Benchmark for TbCuGe (P63mc)

Lattice constant a. Calculations give 4.202 Å with DFT-PBEsol. In the lab it is 4.249 Å (polycrystal, 300 K, powder XRD).